DFT-PBE run on chalcopyrite GaCuSe2, +1% biaxial strain in the (001) plane finished: unit cell dimension a = 5.745 Å, lattice parameter c = 11.16 Å, ρ = 5.253 g cm⁻³, ⟨dNN⟩ = 2.455 Å, shortest Ga–X distance (X in the first shell) = 2.483 Å, largest Ga–ligand distance in the first coordination shell = 2.483 Å; vs measured: unstrained GaCuSe2 (I-42d): a = 5.618 Å; unstrained GaCuSe2 (chalcopyrite, I-42d): density = 5.56 g/cm³
DFT-PBEsol run on Ge3HfO8 [Immm], -1.5% uniaxial strain along [010] finished: unit cell dimension a = 6.006 Å, cell parameter along the b axis = 6.249 Å, lattice parameter c = 6.479 Å, ρ = 7.161 g cm⁻³, ⟨dNN⟩ = 1.906 Å, shortest O–X distance (X in the first shell) = 1.873 Å